First-principles data

formula & space group & system & functional & remark & result & experiment \\
\hline
ordered Si₀.₅Sn₀.₅ & P6₃mc & - & GFN1-xTB (tight binding) & - & volume 27.5 A^3/atom & - \\
monoclinic HfO₂ & - & - & DFT (LDA) & - & volume 11.0 A^3/atom & volume 11.53 Å³/atom (diffraction) \\
SiO₂ & Fd3̄m & - & DFT-PBE & - & calculated bandgap 5.37 eV & SiO2 (quartz, P3121): band gap 9.0 eV (approximate) \\
TiSiGeNbO₈ & I4̄m2 & - & MACE-MPA-0 (machine-learned potential) & - & bulk elastic modulus 191 GPa & - \\
Al₉Pt₂Ca & P6/mmm & +1% biaxial strain parallel to (0001) & DFT-PBE & doubtful & density of electronic states g(E) within roughly 0.4 eV on either side of the Fermi level 0.352 states/eV per atom & - \\
ordered Sr₀.₅Ca₀.₅TiO₃ & I4̄2m & -1.2% biaxial strain parallel to (001) & r2SCAN+D3(BJ)-ATM & - & volume 11.3 A^3/atom & - \\
Ru₇Ti₂Ta₅ & P4/mmm & -0.75% biaxial strain parallel to (001) & DFT-PBEsol & - & volume 15.0 A^3/atom & - \\
GaIn₃Sc₂N₆ & Cm & +2.4% biaxial strain parallel to (001) & DFT-PBEsol & doubtful & m_h* (harmonic average over directions) 0.797 mₑ & - \\
beta-TeO₃ & - & - & WC & - & calculated minimum direct band gap 1.451 eV & - \\
NiPS₃ & C2/m & -1% biaxial strain parallel to (001) & r2SCAN+rVV10 & - & volume 18.1 A^3/atom & - \\
TiAsCl & P3m1 & +2% biaxial strain in the (0001) plane & PBE+D3(BJ) & - & energy relative to the unstrained structure 4.930 meV per atom; average in-plane stress (tensile positive) 2.320 GPa & - \\
Ga₂InSb₃ & P3m1 & - & DFT-PBE & - & E_form -0.13 eV per atom & - \\